Calculated properties

SCAN predicts that K2Sn2S5 [C2/c] has a ΔEf of -0.89 eV per atom.
When HoAu2 (I4/mmm) is measured, a = 3.676, c = 8.934 Å (CaC2 type). rVV10 predicts that HoAu2 [I4/mmm] has an a-axis length of 3.757 Å and a c lattice constant of 9.126 Å.
In experiments on KInSe2 (C2/c), the optical gap is 2.71 eV (at an unstated temperature, from a Tauc plot of absorption, on a film). r2SCAN+rVV10 with independent particles and HSE06's gap, where absorption reaches 1 per μm predicts that KInSe2 [C2/c] (cell and ions relaxed in r2SCAN+rVV10) has a theoretical optical energy gap of 2.58 eV.
Experimentally, RuAl (Pm-3m) has a shear modulus of 106 GPa (polycrystal, experimental column of Table 8), a Young's modulus of 267 GPa and a Poisson's ratio of 0.28 (polycrystal, experimental column of Table 8). PBE+D3 predicts that B2 RuAl [Pm-3m] has a modulus of elasticity in shear (isotropic) of 117 GPa, a polycrystalline Young's modulus E of 298 GPa, a polycrystalline Poisson's ratio ν of 0.275, a single-crystal elastic constant C11 of 343 GPa, a single-crystal elastic constant C12 of 160 GPa and a single-crystal elastic constant C13 of 160 GPa.
In experiments on Tl2Hg3Se4 (C2/c), the volume is 27.26 Å³/atom (293 K, diffraction). rVV10 predicts that Tl2Hg3Se4 [C2/c] has a V/N of 29.5 Å³/atom.
r2SCANh predicts that szomolnokite (FeSO4·H2O) [C2/c] has a single-crystal elastic constant C33 of 69.1 GPa, a single-crystal elastic constant C44 of 24.2 GPa and a single-crystal elastic constant C66 of 30.4 GPa.
MS2 gives RuIn3 [P4_2/mnm] a V/N of 22.1 Å³/atom.
an optimally tuned hybrid with spin-orbit coupling predicts that cubic perovskite CsCaCl3 [Pm-3m] (on the r2SCAN+rVV10 structure) has a theoretical Eg^dir of 9.21 eV.
Measurements on LaAl2 (Fd-3m) find a = 8.153 Å (Cu2Mg type). r2SCAN gives cubic Laves phase LaAl2 [Fd-3m] an a-axis length of 8.134 Å.
Experiment gives MnSi (P213) an ordered moment of 0.4 μB (B20, for Mn, approximate, helical ordered state). PBEsol with its own U and V gives B20 MnSi [P213] (on the r2SCAN structure) (remark: with U alone) a spin magnetic moment of Mn of 3.18 Bohr magnetons.
LDA gives KEuSiS4 [P2_1] (remark: in its own antiferromagnetic order) a magnetic moment per atom of 0.00 μ_B/atom.
Measurements on FeSO4 (orthorhombic, Cmcm) find an ordered moment of 4.1 μB (for Fe, 4.2 K). PBE0 gives FeSO4 [Pnma] a spin magnetic moment of Fe of 3.44 Bohr magnetons.
MS2 predicts that Cs2HgSn3Se8 [P2_12_12_1] has a ΔEf of -0.64 eV per atom.
r2SCAN+D3 gives ErPO4 [I4_1/amd] (remark: the highest polar mode's) a long-wavelength transverse optical (TO) phonon frequency of 1070 cm⁻¹.
Experiment gives Cs2CdGe3Se8 (P212121) a = 7.705, b = 12.682, c = 17.821 Å (293 K, diffraction, on the paper's own axes). r2SCAN+D3 predicts that Cs2CdGe3Se8 [P2_12_12_1] has an a-axis length of 7.732 Å, a b of 12.682 Å and a c lattice constant of 17.861 Å.
AM05 predicts that beta-Nb3Br8 (remark: it relaxed far from the starting structure) has a ΔEf of -0.93 eV per atom.
Experimentally, CsHoZnTe3 (Cmcm) has a band gap of 2.12 eV (orthorhombic, approximate). B3LYP gives CsHoZnTe3 [Cmcm] (remark: 4f levels left out) a theoretical Eg^dir of 2.59 eV.
When SnSe (Pnma) is measured, the bulk modulus is 31.1 GPa (alpha-SnSe, GeS type, orthorhombic Pnma, synchrotron powder XRD in DAC). RPA gives α-SnSe (cell and ions relaxed in r2SCAN+rVV10) (remark: Reuss's bound; only a stand-in for this quantity) an incompressibility of 31 GPa.
In the lab, KZnF3 (Pm-3m) shows a = 4.06 Å (perovskite, cubic or pseudocubic cell). MS2 predicts that perovskite KZnF3 has an a-axis length of 4.047 Å.
Experimentally, Sm2O3 (C2/m) has a = 14.16, b = 3.621, c = 8.84 Å (powder X-ray diffraction, on the paper's own axes). r2SCAN+rVV10 predicts that Sm2O3 [C2/m] has an a-axis length of 14.137 Å, a b of 3.609 Å, a c lattice constant of 8.827 Å and a unit cell parameter beta of 99.72 degrees.
In the lab, LuVO4 (I41/amd) shows a highest zone-centre phonon of 900 cm⁻¹ (single crystal, polarized micro-Raman spectroscopy). vdW-DF2 predicts that zircon-type LuVO4 [I41/amd] (remark: without LO-TO splitting) has a highest phonon wavenumber at q = 0 (without LO–TO splitting) of 857 cm⁻¹.
In experiments on KTaO3 (Pm-3m), the shear modulus is 124 GPa, the Young's modulus is 316 GPa, the Poisson's ratio is 0.27, the C11 is 431 GPa (cubic, single crystal, 298 K) and the C12 is 103 GPa (cubic, single crystal, 298 K). MS2 predicts that cubic KTaO3 has a modulus of elasticity in shear (isotropic) of 134 GPa, a polycrystalline Young's modulus E of 330 GPa, a polycrystalline Poisson's ratio ν of 0.236, a single-crystal elastic constant C11 of 463 GPa, a single-crystal elastic constant C12 of 81.7 GPa and a single-crystal elastic constant C13 of 81.7 GPa.
In experiments on GaBr3 (phase not stated), the formation enthalpy is -386.6 kJ/mol (298 K). LAK gives GaBr3 [P2_1/c] a ΔEf of -0.95 eV per atom.
As measured, Gd3Ga5O12 (Ia-3d) has a shear modulus of 88.41 GPa (garnet, single crystal, 293 K, Hill average of single-crystal constants, adiabatic, ultrasonic pulse), a Young's modulus of 222 GPa (garnet), a Poisson's ratio of 0.281 (garnet, 298 K, Hill average of single-crystal stiffnesses), a C11 of 285.9 GPa (garnet, single crystal, 293 K) and a C12 of 116.01 GPa (garnet, single crystal, 293 K). revPBE+D3 predicts that Gd3Ga5O12 garnet has a modulus of elasticity in shear (isotropic) of 77.9 GPa, a polycrystalline Young's modulus E of 200 GPa, a polycrystalline Poisson's ratio ν of 0.286, a single-crystal elastic constant C11 of 255 GPa, a single-crystal elastic constant C12 of 107 GPa and a single-crystal elastic constant C13 of 107 GPa.